Calculated properties

According to DFT (r2SCAN), GdRb3Si2O7 (P63/mmc) has a calculated lowest direct bandgap of 4.27 eV.
At the GW (G₀W₀@r²SCAN) level, alpha-Bi2O2(SeO3) (Aem2) shows a calculated lowest direct bandgap of 4.60 eV, a quasiparticle weight at the valence band maximum of 0.77, a quasiparticle weight at the conduction band minimum of 0.82, a bandgap calculated with spin–orbit coupling (SOC) of 4.23 eV and a calculated lowest direct energy gap with spin–orbit effects of 4.31 eV.
According to hybrid DFT (HSE06), PbUSiO6·H2O (P21/c) has a calculated lowest direct bandgap of 3.58 eV, a bandgap calculated with spin–orbit coupling (SOC) of 3.39 eV and a calculated lowest direct energy gap with spin–orbit effects of 3.39 eV.
At the hybrid DFT (HSE06) level, BaTeSe (C2) shows a calculated lowest direct bandgap of 1.34 eV, a bandgap calculated with spin–orbit coupling (SOC) of 1.13 eV and a calculated lowest direct energy gap with spin–orbit effects of 1.24 eV.
At the GW (G₀W₀@r²SCAN) level, Mg3ZnO4 (Pmmm) shows a calculated lowest direct bandgap of 6.46 eV, a quasiparticle weight at the valence band maximum of 0.80, a quasiparticle weight at the conduction band minimum of 0.85, a bandgap calculated with spin–orbit coupling (SOC) of 5.87 eV and a calculated lowest direct energy gap with spin–orbit effects of 6.46 eV.
At the hybrid DFT (HSE06) level, ReCdF6 (R-3) shows a calculated lowest direct bandgap of 4.00 eV.
At the hybrid DFT (HSE06) level, SnRb2I2Br4 (I4/m) shows a calculated lowest direct bandgap of 1.89 eV, a bandgap calculated with spin–orbit coupling (SOC) of 1.70 eV and a calculated lowest direct energy gap with spin–orbit effects of 1.70 eV.
At the hybrid DFT (HSE06) level, Sr2AuN (R3m) shows a calculated lowest direct bandgap of 1.29 eV, a bandgap calculated with spin–orbit coupling (SOC) of 1.09 eV and a calculated lowest direct energy gap with spin–orbit effects of 1.20 eV.
According to r²SCAN+U, FeMnNa2F7 (Imma) has a calculated lowest direct bandgap of 1.06 eV.
According to hybrid DFT (HSE06), Zn2Rb2Se2S (C2/m) has a calculated lowest direct bandgap of 2.79 eV and a bandgap calculated with spin–orbit coupling (SOC) of 2.77 eV.
According to hybrid DFT (HSE06), CeNaP2S6 (P-1) has a calculated lowest direct bandgap of 3.60 eV.
According to hybrid DFT (HSE06), Lu2Na2B2TeO10 (P21/c) has a calculated lowest direct bandgap of 5.08 eV, a bandgap calculated with spin–orbit coupling (SOC) of 5.02 eV and a calculated lowest direct energy gap with spin–orbit effects of 5.08 eV.
At the hybrid DFT (HSE06) level, Na6PdF12 (P-1) shows a calculated lowest direct bandgap of 2.16 eV.
According to hybrid DFT (HSE06), PuLaLi2F8 (I-4) has a calculated lowest direct bandgap of 3.71 eV.
At the r²SCAN+rVV10 level, C6H5N3 (P21/m) shows a calculated lowest direct bandgap of 3.20 eV.
At the hybrid DFT (HSE06) level, CsPbYI6 (P312) shows a calculated lowest direct bandgap of 3.97 eV, a bandgap calculated with spin–orbit coupling (SOC) of 3.09 eV and a calculated lowest direct energy gap with spin–orbit effects of 3.09 eV.
At the hybrid DFT (HSE06) level, Mg7CaSi8O24 (P1) shows a calculated lowest direct bandgap of 6.72 eV and a bandgap calculated with spin–orbit coupling (SOC) of 6.72 eV.
At the hybrid DFT (HSE06) level, CeAsO4Br (C2/m) shows a calculated lowest direct bandgap of 1.50 eV, a bandgap calculated with spin–orbit coupling (SOC) of 1.38 eV and a calculated lowest direct energy gap with spin–orbit effects of 1.40 eV.
At the hybrid DFT (HSE06) level, U4BaO10 (I4/mmm) shows a calculated lowest direct bandgap of 0.24 eV.
According to DFT (r2SCAN), Rb4FrF5 (C2/m) has a calculated lowest direct bandgap of 6.09 eV, a bandgap calculated with spin–orbit coupling (SOC) of 5.83 eV and a calculated lowest direct energy gap with spin–orbit effects of 5.97 eV.
At the hybrid DFT (HSE06) level, In2Ra3O6 (I4/mmm) shows a calculated lowest direct bandgap of 2.48 eV, a bandgap calculated with spin–orbit coupling (SOC) of 1.85 eV and a calculated lowest direct energy gap with spin–orbit effects of 2.33 eV.
At the hybrid DFT (HSE06) level, FeLiHP2O7 (P-1) shows a calculated lowest direct bandgap of 4.31 eV.
At the hybrid DFT (HSE06) level, ordered Cd0.5Zn0.5Se (P3m1) shows a calculated lowest direct bandgap of 1.76 eV, a bandgap calculated with spin–orbit coupling (SOC) of 1.62 eV and a calculated lowest direct energy gap with spin–orbit effects of 1.62 eV. In the lab, Cd0.5Zn0.5Se (alloy, F-43m) shows a band gap of 2.1 eV (experimental value quoted from Adachi's 2009 compilation).
According to hybrid DFT (HSE06), LaLi2NaAs2 (P-3m1) has a calculated lowest direct bandgap of 1.63 eV and a bandgap calculated with spin–orbit coupling (SOC) of 0.98 eV.
According to hybrid DFT (HSE06), CaCs2P4O12 (I-4) has a calculated lowest direct bandgap of 7.53 eV and a bandgap calculated with spin–orbit coupling (SOC) of 7.47 eV.
According to hybrid DFT (HSE06), TcAgCl6 (C2/m) has a calculated lowest direct bandgap of 1.02 eV.
At the hybrid DFT (HSE06) level, C10H16N2O8 (P-1) shows a calculated lowest direct bandgap of 4.43 eV and a bandgap calculated with spin–orbit coupling (SOC) of 4.43 eV.
At the hybrid DFT (HSE06) level, Hf3AgCa3F20 (P63/m) shows a calculated lowest direct bandgap of 2.84 eV.
At the hybrid DFT (HSE06) level, PuRbF5 (C2/c) shows a calculated lowest direct bandgap of 3.76 eV.
According to hybrid DFT (HSE06), Ag2HgGeTe3S (Cm) has a calculated lowest direct bandgap of 0.75 eV, a bandgap calculated with spin–orbit coupling (SOC) of 0.60 eV and a calculated lowest direct energy gap with spin–orbit effects of 0.60 eV.
At the GW (G₀W₀@r²SCAN) level, Al5C3N (P63mc) shows a calculated lowest direct bandgap of 2.78 eV, a quasiparticle weight at the valence band maximum of 0.78 and a quasiparticle weight at the conduction band minimum of 0.81.
At the hybrid DFT (HSE06) level, CrF3·9H2O (R3) shows a calculated lowest direct bandgap of 6.06 eV.